First-principles data

PBE gives Ti2PtPdSi2 in Pmn21, no. 31 (under uniaxial strain of +1.2% in the [001] direction) a volume of 15.0 Å³ per atom.
LDA gives HfSSe in P21/m, no. 11 a lowest optical phonon at the zone centre (negative if imaginary) of 59.25 cm⁻¹.
r²SCAN gives Mg6MnNiO8 in P4/mmm, no. 123 a largest spin moment on one atom of 4.450 μB.
PBE predicts that HfZrGeSiO8 in I-4, no. 82 has a lattice constant a of 4.837 Å, a lattice constant c of 10.63 Å, a density of 6.654 g/cm³, a mean distance to the nearest neighbour of 1.800 Å, a shortest distance from O to its first shell of neighbours of 1.674 Å and a longest distance from O to its first shell of neighbours of 1.786 Å.
PBEsol gives Cd4S3Se in Pm, no. 6 an electron effective mass of 0.10 electron masses.
PBEsol predicts that HfSn2SiO8 in Cmmm (+3% biaxial strain in the (001) plane, other dimensions held) has a static dielectric constant of 22.0.
rVV10 gives PbSiGe2 in P-4m2 (remark: doubtful: it includes the strain energy of another functional's geometry) a formation energy of 0.25 eV per atom.
CHGNet 0.3.0 (machine-learned potential) predicts that ScB2 in P6/mmm (on the lattice of YB2) has a lowest optical phonon at the zone centre (negative if imaginary) of 108.8 cm⁻¹.
PBE gives Ta2WRu9 in P4/mmm, no. 123 (remark: doubtful: it includes the strain energy of another functional's geometry) a formation energy of -0.12 eV per atom.
revTPSS gives Ni3Cu5 in P2/m, no. 10 (remark: doubtful) a density of states within about 0.2 eV of the Fermi level of 0.843 states/eV per atom.
PBE predicts that LiCuIn2S4 in I-4, no. 82 has an electron effective mass of 0.15 electron masses.
r²SCAN predicts that Ti2AlN3 in C2/m, no. 12 has a density of 4.976 g/cm³, a mean distance to the nearest neighbour of 2.032 Å, a lattice constant a of 9.362 Å, a lattice constant b of 4.181 Å, a lattice constant c of 5.912 Å and a β of the conventional cell of 108.2 °.
PBE+D3(BJ) predicts that ZrSSe in P3m1, no. 156 has a density of 4.773 g/cm³, a mean distance to the nearest neighbour of 2.622 Å, a lattice constant a of 3.692 Å, a lattice constant c of 11.92 Å and a mean distance from the Zr site to its 6 nearest neighbours of 2.622 Å.
PBE+D3(BJ) predicts that GaAlSe3 in C2/m, no. 12 (remark: doubtful: the gap is so narrow that the bands may be crossed or inverted) has a calculated smallest direct gap of 0.107 eV.
vdW-DF-cx predicts that rhombohedral AgBiSe2 in R-3m has a volume of 24.6 Å³ per atom. When AgBiSe2 (R-3m) is measured, the volume is 24.77 Å³/atom (diffraction).
AM05 gives RbSr3AsSe2 in P4/mmm, no. 123 ((001) biaxial strain, ε = -2%) a volume of 35.0 Å³ per atom.